Computed values

Q: What does DFT (PBEsol) give for Pt4La4SbP3 (#44)?
A: The average volume per atom is 21.7 Å^3/atom.

Q: What does DFT (PBEsol) give for PdMg2O4 (#65)?
A: The minimum optical phonon frequency ω_min at the Γ point (imaginary modes negative) is 167.4 cm^-1, the mean high-frequency relative permittivity is 4.839 and the static refractive index n(0) averaged over directions is 2.200.

Q: What does SOGGA11 give for TaRu2In (Fm-3m) (on the lattice of TaRu2Al)?
A: The DOS within ~0.2 eV of E_F is 0.134 states/eV per atom.

Task: estimate the rVV10 result for PdSn2TeS4Se (#1).
Answer: average volume per atom 24.0 Å^3/atom

Q: What does r2SCAN meta-GGA give for Co2Ni (P-3m1)?
A: The average volume per atom is 10.6 Å^3/atom.

Q: What does DFT (PBEsol) give for GaB2Sb3 (#156) (remark: without LO-TO splitting)?
A: The highest optical phonon frequency at Γ is 571 cm^-1.

Task: estimate the r2SCAN meta-GGA result for Sn3MgPb2Se6 (#12).
Answer: density 6.396 g cm⁻³, nearest-neighbor distance averaged over all atoms 2.842 Å, lattice constant a 18.59 Å, b-axis lattice constant 4.254 Å, c-axis lattice parameter 8.544 Å and β (conventional cell) 102.9 deg

Task: estimate the r2SCAN meta-GGA result for AlB2-type CaSi2 (P6/mmm) (at 10 GPa).
Answer: average volume per atom 17.9 Å^3/atom
In experiments on CaSi2 (P-3m1) at ambient pressure, the volume is 22.25 Å³/atom (diffraction).

Task: estimate the r2SCAN meta-GGA result for NaYOsH6 (F-43m) (remark: without LO-TO splitting).
Answer: highest optical phonon frequency at Γ 2004 cm^-1

Q: What does r2SCAN+D3(BJ) give for CaB2HfO6 (#167)?
A: The electron effective mass is 1.67 m_e.

Q: What does DD-PBE0 give for beta-tellurium(VI) oxide (under uniaxial strain of +0.8% in the [0001] direction)?
A: The calculated direct gap E_g,dir is 3.146 eV.

Task: estimate the SCAN+rVV10 result for SnZnTeO6 (#149).
Answer: electron effective mass 0.25 m_e

Q: What does HSE06+D3(BJ) give for AgHSe (#39) (+3% biaxial strain parallel to (100), zero out-of-plane strain) (remark: doubtful: it relaxed to a cell whose proportions differ from the given one's by over 8%)?
A: The calculated energy gap is 2.18 eV.

Task: estimate the r2SCAN meta-GGA result for Ag2Sc2S3Se (C2) (+1% biaxial strain in the (001) plane) (remark: without LO-TO splitting).
Answer: highest optical phonon frequency at Γ 347 cm^-1

Q: What does HSE06 hybrid DFT give for half-Heusler NbIrGe (F-43m)?
A: The formation energy from the elements is -0.82 eV atom⁻¹.

Task: estimate the DFT (PBEsol) result for Ru3Ti2Nb (#123).
Answer: B_0 242 GPa

Q: What does r2SCAN meta-GGA give for SnCu2 (#129)?
A: The DOS within ~0.2 eV of E_F is 0.308 states/eV per atom, the free-carrier plasma energy averaged over all directions is 8.245 eV, the bare in-plane plasma frequency ω_p,ab is 8.546 eV, the c-axis Drude plasma frequency is 7.609 eV, the bulk resistivity × MFP, directional mean is 8.304 10⁻¹⁶ Ω m² and the basal-plane resistivity scaling figure of merit (ρ_0λ) is 7.784 10⁻¹⁶ Ω m².

Task: estimate the HSE06+D3(BJ) result for SbAsS2F2 (#31).
Answer: minimum optical phonon frequency ω_min at the Γ point (imaginary modes negative) -205.0 cm^-1

Task: estimate the SevenNet-l3i5 (machine-learned potential) result for Li3LaSb2 (P-3m1).
Answer: minimum optical phonon frequency ω_min at the Γ point (imaginary modes negative) 68.74 cm^-1

Q: What does BEEF-vdW give for Pb5S3Se2 (R-3m)?
A: The average volume per atom is 29.0 Å^3/atom.

Q: What does r2SCAN meta-GGA give for Hf3ZrBi2P2 (P3m1)?
A: The lattice constant a is 3.847 Å, the c-axis lattice parameter is 13.39 Å, the density is 10.71 g cm⁻³ and the nearest-neighbor distance averaged over all atoms is 2.684 Å.

Task: estimate the r2SCAN meta-GGA result for ZnMg3O4 (#166) (under uniaxial strain of -0.5% in the [0001] direction).
Answer: lattice constant a 2.986 Å, c-axis lattice parameter 29.03 Å, density 4.496 g cm⁻³, nearest-neighbor distance averaged over all atoms 2.098 Å, shortest O–X distance (X in the first shell) 2.087 Å and largest O–ligand distance in the first coordination shell 2.133 Å

Q: What does PET-OMat-S (machine-learned potential) give for AlVC2 (#156)?
A: The B_0 is 155 GPa.

Task: estimate the DFT (PBEsol) result for ZrLiSe2 (#164) (under uniaxial strain of -0.75% in the [0001] direction).
Answer: minimum optical phonon frequency ω_min at the Γ point (imaginary modes negative) 146.5 cm^-1